Task: estimate the PET-OMAD-S (machine-learned potential) result for ordered TaSi₀.₅Ge₀.₅ (#47).
Answer: volume 15.9 Å³/atom

Q: What does DFT (PBEsol) give for B2 IrAl (Pm-3m)?
A: The volume is 13.4 Å³/atom.

Task: estimate the DFT (PBEsol) result for rock-salt LuS (Fm-3m).
Answer: volume 18.7 Å³/atom
In experiments on it, the volume is 18.85 Å³/atom (diffraction).

Q: What does r2SCAN meta-GGA give for CdSiN2 (P-6m2) (on the lattice of ZnSiN2)?
A: The density of states within about 0.2 eV of the Fermi level is 0.328 states/eV per atom and the mean Fermi velocity is 3.915 10⁵ m/s.

Q: What does r2SCAN meta-GGA give for AuAgHg2 (Pmm2) (remark: doubtful: it includes the strain energy of another functional's geometry)?
A: The energy of formation is 0.08 eV/atom.

Q: What does DFT-LDA give for a 2D form of ReMoS₂Se₂ (+1% biaxial strain in its plane) (remark: doubtful)?
A: The work function is 4.44 eV.

Task: estimate the GLLB-SC result for ordered Ge₀.₅Si₀.₅C (#160) (+1% biaxial strain in the (11-20) plane).
Answer: theoretical smallest direct gap 3.641 eV

Q: What does DFT (PBEsol) give for cubic CsPbF3 (Pm-3m) (-1% uniaxial strain along [001]) (remark: without LO-TO splitting)?
A: The top optical phonon is 192 cm-1.